Computed values

compound	space group	case	functional	remark	result	lab value
MnAu2Al	P4/mmm	Ni substituting for Mn, 1 in 8	GGA-PBEsol	not the ground state; doubtful: it relaxed to a cell whose proportions differ from the given one's by over 8%	mean density of states in a window of roughly ±0.4 eV centred on E_F 0.551 states/eV per atom; DOS spin polarization near E_F -33.45 %; total spin magnetic moment of the cell 25.19 μB; largest single-site spin moment (m_max) 3.720 μB	-
CsTl2NbTe4	I-42m, #121	-	MACE-MPA-0 (machine-learned potential)	-	mean atomic volume 41.7 Å³/atom	-
Ba2CN2I2	C2/m, #12	-	vdW-DF2	-	electron effective mass m* 0.85 m₀	-
(110) Y3CuO6 surface	P-1, #2	8.6 Å film	HSE	-	electron affinity 4.12 eV	-
V4Cr5	I4/mmm, #139	-	r²SCAN	-	mean density of states in a window of roughly ±0.2 eV centred on E_F 0.741 states/eV per atom	-
Ti2V2C3N	R-3m	neutral V vacancy, 32-atom cell	PBEsol+DMFT	-	largest persistent d-electron local moment in the paramagnet 0.118 μB; maximum instantaneous local moment of a d shell 1.724 μB	-
TiVSn2S8	C2/m, #12	neutral interstitial vanadium, 24-atom cell	HSE	-	mean density of states in a window of roughly ±0.4 eV centred on E_F 0.026 states/eV per atom; DOS spin polarization near E_F 55.69 %; total spin magnetic moment of the cell 7 μB; largest single-site spin moment (m_max) 2.549 μB	-
inverse trirutile Cr2TeO6	-	-	r²SCAN	-	mean atomic volume 10.4 Å³/atom	volume = 10.35 Å³/atom (diffraction)
CrAl8	I4/mmm, #139	neutral point defect Cr_Al (next to 11 Al and 1 Cr), 27-atom cell	r²SCAN	-	average outward movement of the atoms coordinating the defect site -0.038 Å; maximum host-atom displacement 0.098 Å	-
Cu2VS4	-	point defect Cl_S in a sheet, 1 in 16	BEEF-vdW	-	mean density of states in a window of roughly ±0.4 eV centred on E_F 0.583 states/eV per atom; DOS spin polarization near E_F -12.04 %; total spin magnetic moment of the cell 2.206 μB; largest single-site spin moment (m_max) 0.136 μB	-
ordered WSSe0.5Te0.5	P3m1, #156	neutral point defect V_S (site 3 of 4), 36-atom cell, from the pure elements	MACE-MPA-0 (machine-learned potential)	doubtful: it includes the strain energy of another functional's geometry	formation enthalpy 3.05 eV	-
(0001) Mg2In3 surface	R-3m, #166	12.2 Å film	HSE	-	mean density of states in a window of roughly ±0.2 eV centred on E_F 0.474 states/eV per atom	-
(10-11) CdPbO3 surface	R-3, #148	9.3 Å film	HSE	-	surface energy σ 1.08 J/m^2	-
Li2MgRuO4	P2/m, #10	neutral point defect Li_Ru, 32-atom cell, from the pure elements	PET-OMat-S (machine-learned potential)	-	formation enthalpy -1.36 eV	-
Ga2GeO5	Pnnm	V substituting for Ge, 1 in 4	GGA-PBEsol	doubtful: differences from other cells or methods may come from unequal k-meshes, smearings or other settings	largest single-site spin moment (m_max) 0.728 μB	-
MgZr12Al3	P4/mmm, #123	point defect Ge_Al (site 1 of 2), 1 in 6	optB88-vdW	doubtful: it includes the strain energy of another functional's geometry	substitution energy E_sub -0.08 eV	-
ScHf5N6	C2/m	neutral Hf vacancy (site 3 of 3), 36-atom cell	r²SCAN	-	mean density of states in a window of roughly ±0.4 eV centred on E_F 0.211 states/eV per atom	-
(10-10) MgPd3Au3 surface	P63/m, #176	12.8 Å film	r²SCAN	-	WF 4.74 eV	-
Ti2TaNb3	P-1	(010) surface, 10.7 Å film	GGA-PBEsol	-	WF 3.75 eV	-
YNi2In	P63/mmc	(10-10) surface, 11.3 Å film	HSE	doubtful: it includes the strain energy of another functional's geometry	surface energy σ 1.62 J/m^2	-
monoclinic Pt3Si	-	point defect Fe_Pt (site 1 of 3), 16.7% Fe	GGA-PBEsol	-	mean density of states in a window of roughly ±0.4 eV centred on E_F 0.576 states/eV per atom; DOS spin polarization near E_F -39.08 %; total spin magnetic moment of the cell 2.137 μB; largest single-site spin moment (m_max) 2.082 μB	-
VSiO3	C2/c	(001) surface, 5.0 Å film	r2SCAN+D3(BJ)-ATM	not the ground state	electron affinity 4.02 eV	-
TaPt2Se6	P-3m1, #164	tantalum-site vanadium, 1 in 4	r2SCAN+D3(BJ)	-	mean density of states in a window of roughly ±0.4 eV centred on E_F 0.203 states/eV per atom; DOS spin polarization near E_F 19.60 %; total spin magnetic moment of the cell 2.899 μB; largest single-site spin moment (m_max) 2.245 μB	-
(001) YS2 surface	P21/c, #14	3.9 Å film	GGA-PBEsol	-	surface energy σ 0.55 J/m^2	-